Computed values

r²SCAN+D3(BJ) predicts that Ge3S4Se2 [C2/m, no. 12] has a calculated smallest direct gap of 0.433 eV.
PBE0 gives La2InGaO6 [R-3, no. 148] a calculated smallest direct gap of 5.789 eV.
TM predicts that full-Heusler Ba2AuSb ((001) biaxial strain, ε_∥ = +4.5%, ε_⊥ = 0) has a calculated smallest direct gap of 0.975 eV.
HISS gives B5N2P2As [Imm2] a calculated smallest direct gap of 2.117 eV.
PBEsol predicts that Al2NP [Pmn2_1, no. 31] (ε_biax = -1% in the (001) plane) has a calculated smallest direct gap of 0.149 eV.
CAM-B3LYP predicts that Hg2Zn4S5Se [R3m, no. 160] (ε_biax = -1% in the (0001) plane) has a calculated smallest direct gap of 4.074 eV, a ΔE vs. the undeformed cell of 1.809 meV/atom and a mean biaxial stress (tension positive) of -1.300 GPa.
HSE06 predicts that CsCuSe [Cmcm] (+2.4% uniaxial strain along [100], other dimensions held) has a calculated smallest direct gap of 2.713 eV, a ΔE vs. the undeformed cell of 1.287 meV/atom and a longitudinal stress in uniaxial tension (+) or compression (−) of 0.448 GPa.
SCAN0 gives Na4SiCN4 [C2/m] a calculated smallest direct gap of 3.253 eV.
PBEsol predicts that ZnAlSbTe [R3m, no. 160] has a calculated smallest direct gap of 1.095 eV.
HISS predicts that Al2Se3 [Cc] (+1% biaxial strain in the (001) plane) has a calculated smallest direct gap of 3.454 eV, a ΔE vs. the undeformed cell of 0.943 meV/atom and a mean biaxial stress (tension positive) of 0.586 GPa. Measurements on unstrained Al2Se3 (Cc) find a band gap of 3.1 eV.
rev-vdW-DF2 gives CaPbSe2 [P4/mmm, no. 123] a calculated smallest direct gap of 0.733 eV.
HSE06 predicts that Zn2Y2Cu2As3P [Cm, no. 8] (ε_biax = -2% in the (001) plane) has a calculated smallest direct gap of 0.230 eV, a ΔE vs. the undeformed cell of 6.965 meV/atom and a mean biaxial stress (tension positive) of -3.031 GPa.
PBEsol+D3(BJ) predicts that InGa3P2As2 [Cm, no. 8] has a calculated smallest direct gap of 0.670 eV.
PBEsol predicts that Ca2ZrGeN4 [P2/m, no. 10] (at 4 GPa) has a calculated smallest direct gap of 0.524 eV.
HISS gives Cs2GeF2Cl4 [I4/mmm] (at 2 GPa) a calculated smallest direct gap of 4.950 eV.
HISS gives NaLiO2 [P-6m2] a calculated smallest direct gap of 5.754 eV, a harmonic mean of the directional hole effective masses of 2.219 mₑ, an elastic modulus C11 of -1884 GPa, an elastic modulus C12 of 2095 GPa, an elastic modulus C13 of -11.14 GPa and an elastic modulus C33 of 163.2 GPa.
HSE06 gives AgCuTlInTe4 [I-4, no. 82] a calculated smallest direct gap of 0.221 eV.
HSE06 gives RbCdClBr2 [P2_1/m, no. 11] a calculated smallest direct gap of 4.316 eV.
r2SCAN gives ZrO2 [P4_2/nmc, no. 137] (uniaxial [001] strain of +2%, laterally clamped) a calculated smallest direct gap of 4.734 eV. Experimentally, ZrO2 (tetragonal, P42/nmc) has a smallest direct gap of 5.87 eV (film, nanostructure, 5 nm layers in Al2O3 nanolaminate, Al2O3 absorption subtracted, optical transmission and reflection).
rVV10 gives P2S3 [Pnma] a calculated smallest direct gap of 0.876 eV.
HSE06 predicts that CsI2 [C2/m] (+2.25% shear strain between [010] and [100]) has a calculated smallest direct gap of 2.634 eV, a ΔE vs. the undeformed cell of 0.233 meV/atom and a σ_shear of 0.054 GPa.
CAM-B3LYP predicts that AgCuAl2Te4 [I-4] (+2% biaxial strain in the (100) plane) has a calculated smallest direct gap of 4.391 eV.
B3PW91 predicts that GaIn3As3Sb [P3m1, no. 156] (remark: doubtful: the run may have ended in a false, metastable or unconverged electronic or spin state) has a calculated smallest direct gap of 0.486 eV.
r2SCAN gives MgCdHg2S4 [I-42m, no. 121] a calculated smallest direct gap of 1.130 eV.
PBEsol predicts that LiCaAs [P-6m2] has a calculated smallest direct gap of 1.047 eV.
HSE12s+SOC gives Ba4Mg2Sb3As [Cm, no. 8] a calculated smallest direct gap of 1.156 eV.
HSE06 predicts that Mg6S5 [C2/m, no. 12] has a calculated smallest direct gap of 1.937 eV.
TM predicts that CdZn3Te4 [R3m, no. 160] (uniaxially strained by +4.5% along [11-20]) has a calculated smallest direct gap of 1.087 eV.
HSE06 predicts that SnPbSi2O8 [C2/m, no. 12] (keeping the SnGeSi2O8 lattice) has a calculated smallest direct gap of 4.390 eV.
mBJ predicts that HgSe [P4_2/mnm, no. 136] (keeping the HgS lattice) has a calculated smallest direct gap of 0.301 eV. Experimentally, unstrained HgSe (F-43m) has a band gap of 0.0 eV (zero-gap material).
r2SCAN gives ZnIn2GeN4 [I-42m, no. 121] a calculated smallest direct gap of 0.776 eV.
LDA predicts that SrRhO6I [P312, no. 149] has a calculated smallest direct gap of 1.734 eV.